Compound & Space group & System & Method & Result & experiment \\
\hline
FrAu$_2$CuSe$_2$ & #12 & uniaxial [010] strain of +2%, laterally clamped & TASK & calculated minimum direct band gap 2.548 eV & - \\
lithium indium oxide & #122 & - & DD-RSH-CAM & calculated minimum direct band gap 4.561 eV & - \\
Bi2S2Se & R-3m & +1.6% uniaxial strain along [1-100], other dimensions held & CAM-B3LYP & calculated minimum direct band gap 4.205 eV & - \\
zinc selenide & #160 & - & HSE06 & calculated minimum direct band gap 2.475 eV & ZnSe (F-43m): band gap 2.69 eV \\
magnesium germanium nitride & #194 & - & LDA & calculated minimum direct band gap 0.304 eV & MgGeN2 (Pna21): band gap 4.28 eV (film, optical transmittance) \\
ordered GeSe$_{0.25}$Te$_{0.75}$ & #65 & - & HISS & calculated minimum direct band gap 0.263 eV & - \\
In$_2$BiSbS$_2$ & #8 & -3% axial strain in the [010] direction & HSE06+D3(BJ) & calculated minimum direct band gap 1.207 eV; strain energy 3.665 meV/atom; uniaxial normal stress (compression negative) -1.543 GPa & - \\
ScBiO$_4$ & #65 & - & r2SCAN & calculated minimum direct band gap 0.654 eV & - \\
SrGa$_4$O$_7$ & #15 & - & RS-DDH & calculated minimum direct band gap 5.777 eV & - \\
Sr$_4$Zr$_3$PbO$_{12}$ & #229 & - & BEEF-vdW & calculated minimum direct band gap 2.384 eV & - \\
BeTe & F-43m & -2.25% uniaxial strain along [110], other dimensions held & HSE06 & calculated minimum direct band gap 4.214 eV; strain energy 4.835 meV/atom; uniaxial normal stress (compression negative) -3.021 GPa & unstrained BeTe (F-43m): smallest direct gap 4.2 eV \\
Cd$_4$S$_2$SeTe & #8 & - & HSE06 & calculated minimum direct band gap 1.418 eV & - \\
RuAl2 & Fddd & +1.5% uniaxial strain along [010] & evGW0@r²SCAN & calculated minimum direct band gap 1.534 eV & - \\
Mg$_2$AuInSe$_4$ & #8 & - & HSE06 & calculated minimum direct band gap 0.759 eV & - \\
AlB2P2As & I-4m2 & +2% biaxial strain in the (001) plane & r2SCAN & calculated minimum direct band gap 0.890 eV & - \\
BiInO2S & P4mm & on the lattice of BiGaO2S & DD-RSH-CAM & calculated minimum direct band gap 4.410 eV & - \\
CsSrP & #129 & - & HSE06 & calculated minimum direct band gap 1.988 eV & - \\
CoI$_3$ & #148 & under an applied pressure of 6 GPa & HSE06 & calculated minimum direct band gap 1.536 eV & - \\
delafossite copper indium oxide & - & uniaxial [0001] strain of +1%, laterally clamped & GW (G₀W₀@PBEsol) & calculated minimum direct band gap 1.832 eV & - \\
MgBe$_4$S$_2$Se$_3$ & #44 & using the CdBe$_4$S$_2$Se$_3$ cell parameters & rVV10 & calculated minimum direct band gap 2.615 eV & - \\
GaAl$_6$As$_5$Sb$_2$ & #160 & - & AM05 & calculated minimum direct band gap 0.191 eV & - \\
ZnHfN$_2$ & #156 & - & DD-r²SCANH & calculated minimum direct band gap 3.910 eV & - \\
barium zincate & #63 & (010) plane strained biaxially by -1% & DD-r²SCANH & calculated minimum direct band gap 4.966 eV & - \\
sodium disulfide & #187 & - & GLLB-SC & calculated minimum direct band gap 2.594 eV & - \\